{"formula": "ZrPtCuIn", "sg": "P42/mmc", "xc": "MACE-MPA-0 (machine-learned potential)", "formation energy [eV per atom]": -0.54}
{"formula": "Cu2GeS3", "sg": "Imm2", "xc": "PET-OMAD-S (machine-learned potential)", "formation energy [eV per atom]": -0.37, "experiment": "Cu2GeS3 (Cc): formation enthalpy -213.7 kJ/mol, or -0.3691 eV/atom (298 K, EMF with Cu4RbCl3I2 solid electrolyte)"}
{"formula": "Cu3In", "sg": "Pmmn", "xc": "HSE06 hybrid DFT", "formation energy [eV per atom]": -0.05}
{"formula": "Mo2FeCoIr4", "sg": "Pmmm", "case": "superlattice period 2 + 2", "xc": "optPBE-vdW", "formation energy [eV per atom]": -0.19}